DFT-r2SCAN run on NiZr₂Te₄ in Pm, No. 6 finished: average volume per atom = 29.5 Å³/atom
the study of adsorption in HSE06 (starting from r2SCAN+rVV10's structures) run on (110)-oriented TlInP₂ surface in I4̄2d, No. 122 finished: O adsorption energy (HSE06) = 0.80 eV, S adsorption energy (HSE06) = -0.12 eV, HSE06 adsorption energy of O relative to that of S = 0.92 eV
DFT-r2SCAN run on (0001)-oriented Ta₂CSe surface in P3̄m1, No. 164 finished: surface formation energy = 0.04 J/m²
DFT-r2SCAN run on (122)-oriented GaSi₃C₃N surface in Pmm2, No. 25 finished: surface formation energy = 2.82 J/m²
DFT-HSE06 run on AgAuScInO₄ in P2₁/m, No. 11 finished: heat of formation = -1.71 eV/atom
DFT-r2SCAN run on Ta2WB2C2 in P63/mmc finished: mass density = 13.12 g/cm3, cohesive energy (E_coh) = 7.61 eV/atom, density of states at the Fermi level = 0.57 per eV per atom
DFT-r2SCAN run on SrY₂Zr₆N₉ in P3̄1m, No. 162 finished: average volume per atom = 13.0 Å³/atom
r2SCAN+rVV10 run on Si₂O(BO₃)₂ in Pnn2, No. 34 finished: total magnetic moment per atom = 0.00 μB per atom
the study of doping limits (r2SCAN+rVV10, against HSE06's band edges) run on Li₂TbYTe₄ in P2/m, No. 10 finished: depth of the n-type pinning level below the bottom of the conduction band = -0.69 eV
DFT-r2SCAN run on NbB in Cmcm, No. 63 finished: heat of formation = -0.77 eV/atom
DFT-r2SCAN run on Rb₂Y₃BO₄N₂ in R3̄m, No. 166 finished: mass density = 4.64 g/cm3, energy above the convex hull of competing phases = 36 meV atom⁻¹, cohesive energy (E_coh) = 5.91 eV/atom
DFT-r2SCAN run on Nb₃Sb in Pm3̄n, No. 223, Oᵢ center finished: E_b of one added O atom = 2.29 eV, ΔV on adding one O atom = 10.8 Å^3, change in total magnetic moment of the cell on adding one O atom = 0.00 μB
DFT-r2SCAN run on Ti₂Fe₃Si in P6₃/mmc, No. 194 finished: shear modulus = 112 GPa, tensile modulus = 274 GPa
DFT-r2SCAN run on Ca₃N₂ in C2/m, No. 12 finished: compression modulus = 70 GPa
DFT-r2SCAN run on Y₂ScTiGe₂ in P4₂/mmc, No. 131 finished: heat of formation = -0.82 eV/atom
RPBE run on (001)-oriented Ni₂Pt₃Au₂ surface in I4/mmm, No. 139, slab: large finished: H adsorption energy (RPBE) = 0.16 eV, adsorption energy of CO calculated with the RPBE functional = -0.24 eV, RPBE adsorption energy of H relative to that of CO = 0.40 eV
r2SCAN+rVV10 run on KI in Pm3̄m, No. 221 finished: shear modulus = 9 GPa, tensile modulus = 22 GPa [experiment: KI (Fm-3m): shear modulus 5.96 GPa, Young's modulus 15 GPa (polycrystal, 298 K)]
r2SCAN+rVV10, against HSE06's band edges run on B₂F₄ in P2₁/c, No. 14, Hᵢ center (remark: relaxed again to a b axis 12% shorter than its try's) finished: distance of the deepest charge transition level from the closer band edge = 3.16 eV, depth of the donor charge transition level from the CBM = 3.36 eV, defect acceptor level above the valence band edge = 4.69 eV, ΔE_form(H_i, q = +1) at the VBM = -1.22 eV
r2SCAN+rVV10 run on InGaTe₂ in P2/m, No. 10 finished: total magnetic moment per atom = 0.00 μB per atom
DFT-r2SCAN run on BaB2C2 in P4/mbm, (001) surface finished: vacuum work function = 1.67 eV
DFT-r2SCAN run on LaPd₆Sn in Fm3̄m, No. 225 finished: mass density = 10.84 g/cm3, cohesive energy (E_coh) = 4.61 eV/atom, density of states at the Fermi level = 0.269 per eV per atom
the study of adsorption in HSE06 (starting from r2SCAN's structures) run on (0001)-oriented RuIr₃Zn₁₂ surface in P6̄m2, No. 187 finished: C adsorption energy (HSE06) = 3.82 eV
r2SCAN+rVV10 run on RbRh2Sb2 in I4/mmm, (001) surface finished: surface formation energy = 0.43 J/m²
DFT-HSE06 run on Na₃AuO₂ in P4₂/mnm, No. 136 finished: calculated lowest direct bandgap = 3.01 eV, calculated band gap in the presence of spin-orbit coupling = 2.93 eV